1. epsilon-FeSi: DFT-PBE speed of sound for longitudinal waves 8.02 km s⁻¹, transverse sound velocity 4.73 km s⁻¹, Debye temperature (Θ<sub>D</sub>) 702 K; vs experimental value: Debye temperature 494 K (ε, powder, 300 to 850 K, from temperature dependence of Mössbauer absorption area, Mössbauer f-factor)
2. CuFeS2 (space group I-42d): DFT-r2SCAN speed of sound for longitudinal waves 5.34 km s⁻¹, transverse sound velocity 2.53 km s⁻¹; vs experimental value: longitudinal speed of sound 4.72 km/s (tetragonal chalcopyrite, ceramic, 300 K, ultrasonic 5 MHz transducer), transverse speed of sound 2.536 km/s (tetragonal chalcopyrite, ceramic, 300 K, ultrasonic 5 MHz transducer)